crystal & space group & case & expt. & method & remark & result \\
\hline
MgNiInTaO6 & R3 & ion: Cu, by: interstitial, directions: 1 & - & r2SCAN (on a learned potential's structures, which DFT didn't relax again where its forces were small, with any size correction from that potential's own relaxations) & - & diffusion barrier of interstitial copper along the most favourable path 1.10 eV \\
Pd6TlBi11 & Cm & - & - & r2SCAN & - & volume 25.6 Å³/atom \\
Cd16Ge16N31H & P1 & - & - & r2SCANh & - & theoretical band gap with SOC 1.34 eV; density ρ 6.74 g cm⁻³; energy above the convex hull of competing phases 47 meV atom⁻¹ \\
Ba3Y4O9 & R32 & (01-12) surface & - & r2SCAN & perhaps lowered by a distortion & surface energy per unit area 0.89 J/m2 \\
tetragonal KBaNiUO₆ & P4/nmm & - & - & r2SCAN & - & maximum on-site magnetic moment 0.88 Bohr magnetons; Js 0.00 T; energy advantage of parallel spin alignment over the best alternative arrangement -3 meV per magnetic atom \\
tetragonal CsCu₂ZnGe & P4/nmm & - & - & r2SCAN+rVV10 & - & density ρ 6.32 g cm⁻³; energy above the convex hull of competing phases 164 meV atom⁻¹; cohesive energy per atom 2.98 eV per atom; total DOS at the Fermi energy 0.53 per eV per atom \\
V3Mo2O12 & Pbcn & - & - & r2SCAN & - & modulus of rigidity 36 GPa; Young's modulus (Y) 93 GPa \\
V3Ni6Al & P21/m & (001) surface & - & r2SCAN & - & surface energy per unit area 2.58 J/m2 \\
tetragonal ordered CoRuGa₀.₅Al₁.₅ & P4/nmm & - & - & RPBE & on (114) & potential of zero charge (RPBE) -0.14 V; Cdl (RPBE) 18.3 μF/cm² \\
triclinic ordered LiSr₀.₇₅Ca₀.₂₅Ga₀.₅Al₀.₅N₂ & P-1 & - & - & r2SCAN & - & ΔEf -0.94 eV per atom \\
monoclinic ScBO₃ & C2/c & - & ScBO3 (R-3c): bulk modulus = 166 GPa (synchrotron powder XRD in a diamond anvil cell at room temperature) & r2SCAN & - & bulk modulus B 140 GPa \\
spinel CdIn₂S₄ & - & - & - & DD-r2SCANH with spin-orbit coupling & - & Eg^dir − Eg (DD-r2SCANH) 0.12 eV \\
rhombohedral HfTi₂B₆ (11-23) surface & R-3m & - & - & r2SCAN & - & vacuum work function 4.36 eV \\
rhombohedral LaScS₂ & R-3m & - & - & r2SCAN & - & volume 21.3 Å³/atom \\
tetragonal Co₂₀B₇ (001) surface & I4 & slab: large & - & RPBE & - & DFT (RPBE) adsorption energy for N* -1.15 eV; DFT (RPBE) adsorption energy for O* -0.74 eV; difference in energy of adsorption (N minus O) at the GGA-RPBE level -0.41 eV \\
InGaN2 & I-42d & - & - & r2SCAN+rVV10 & - & bulk modulus B 170 GPa \\
tetragonal SrSnBi₂ & P4/mmm & - & - & r2SCAN+rVV10 & - & net magnetic moment μ 0.00 μB/atom \\
rhombohedral NiCo₃Ge₆Te₆ (11-20) surface & R-3 & - & - & r2SCAN & - & vacuum work function 4.71 eV \\
ZnSO4 & Pnma & - & formation enthalpy = -983 kJ/mol (powder, standard thermochemical table) & r2SCAN & - & ΔEf -1.57 eV per atom \\
rhombohedral Sr₄IrO₆ & R-3c & - & - & r2SCAN+rVV10 & - & bulk modulus B 111 GPa \\
rhombohedral GeS & R3m & - & - & optB86b-vdW & - & net magnetic moment μ 0.00 μB/atom \\
rhombohedral WTeSe & R3m & - & - & HSE06 & - & theoretical band gap Eg 1.32 eV \\
trigonal Zr₂SbN₂ & P-3m1 & - & - & r2SCAN & - & volume 16.9 Å³/atom \\
Nd6C5O6 & P-1 & - & - & r2SCAN & 4f levels left out & theoretical band gap Eg 1.31 eV \\
SiC & R3m & - & SiC (phase not stated): formation enthalpy = -15 kcal/mol (298 K) & r2SCAN & - & ΔEf -0.30 eV per atom \\
tetragonal Tl₄MgTe₃ & I4/mcm & - & - & r2SCAN+rVV10 & without spin-orbit coupling & theoretical band gap Eg 0.00 eV \\
Cu3Au-type Ni₃Pt (221) surface & - & - & - & r2SCAN & - & vacuum work function 4.67 eV \\
tetragonal Pt₄In & P4/mmm & - & - & r2SCAN & - & net magnetic moment μ 0.00 μB/atom \\
cubic DyUO₄ (211) surface & Fd-3m & - & - & r2SCAN & may be polar & surface energy per unit area 1.39 J/m2 \\
NaGdOs3Si3 & P4/nmm & - & - & r2SCAN & the magnetic order is undecided & maximum on-site magnetic moment 7.05 Bohr magnetons; Js 0.58 T; magnitude of the spin polarisation P at the Fermi energy 7 %; energy advantage of parallel spin alignment over the best alternative arrangement -0.1 meV per magnetic atom \\
monoclinic AsSe₂ & C2/m & interstitial hydrogen atom (Hᵢ) & - & r2SCAN+rVV10, against HSE06's band edges & - & EC − ED 0.51 eV; acceptor ionization energy 0.66 eV; deepest defect transition level, from the nearer of the VBM and CBM 0.51 eV; defect formation energy of interstitial hydrogen in the +1 charge state for EF at the top of the valence band 0.67 eV \\
tetragonal Pb₂Bi₂Cu₂O₄TeSe (001) surface & P4mm & - & - & r2SCAN+rVV10 & - & surface energy per unit area 0.21 J/m2 \\